HSE06+D3 gives wurtzite InAs in P63mc a volume of 27 Å3/atom. Experimentally, InAs (F-43m) has a volume of 27.79 Å³/atom (diffraction).

r2SCAN predicts that Na₂GeB₂O₆ in R3̄m has a volume of 10 Å3/atom.